First-principles data

optB88-vdW run on MgLi2SiTe4 (I-42m) finished: lowest zone-center optical phonon frequency (negative if imaginary) = 49.08 cm-1
MACE-MPA-0 (machine-learned potential) run on Ti3MoIr2 (Cmmm) finished: lowest zone-center optical phonon frequency (negative if imaginary) = 85.33 cm-1
r²SCAN+D4 run on delafossite CuAlO2 (R-3m), ε = +1.6% along [11-20], all other strain components zero finished: lowest zone-center optical phonon frequency (negative if imaginary) = 157.9 cm-1, one-third of the trace of the high-frequency dielectric tensor = 5.224, orientationally averaged refractive index in the long-wavelength limit = 2.286; vs observed: unstrained CuAlO2 (R-3m): electronic permittivity 5.1 (single crystal, in the basal plane, fit to refractive-index dispersion from interference fringes)
PET-OMAD-S (machine-learned potential) run on InGa3P2As2 (Cm) finished: lowest zone-center optical phonon frequency (negative if imaginary) = 52.72 cm-1
rVV10 run on SnSTe (C2/m) finished: lowest zone-center optical phonon frequency (negative if imaginary) = 50.86 cm-1
DFT (r2SCAN) run on Nb2BC (Amm2), lattice fixed to that of V2BC finished: lowest zone-center optical phonon frequency (negative if imaginary) = 283.1 cm-1
PET-OMat-S (machine-learned potential) run on Pd2HfGe2 (I4/mmm) finished: lowest zone-center optical phonon frequency (negative if imaginary) = 60.43 cm-1
HSE06+D3 run on ZrS2 (P63mc), ε = +3% along [11-20], all other strain components zero finished: lowest zone-center optical phonon frequency (negative if imaginary) = 15.33 cm-1
DFT (r2SCAN) run on SrCa4O5 (C2/m) finished: lowest zone-center optical phonon frequency (negative if imaginary) = 132.0 cm-1, one-third of the trace of the high-frequency dielectric tensor = 3.528, orientationally averaged refractive index in the long-wavelength limit = 1.878
DFT-PBEsol run on KTlS (P3m1) finished: lowest zone-center optical phonon frequency (negative if imaginary) = 88.15 cm-1, one-third of the trace of the high-frequency dielectric tensor = 5.764, orientationally averaged refractive index in the long-wavelength limit = 2.401
rVV10 run on ZnAsS3 (C2/m), +0.5% (001) biaxial strain finished: lowest zone-center optical phonon frequency (negative if imaginary) = 30.94 cm-1
SevenNet-l3i5 (machine-learned potential) run on GeSn9 (R3m), (0001) plane strained biaxially by +3%, remaining dimensions unchanged finished: lowest zone-center optical phonon frequency (negative if imaginary) = 18.90 cm-1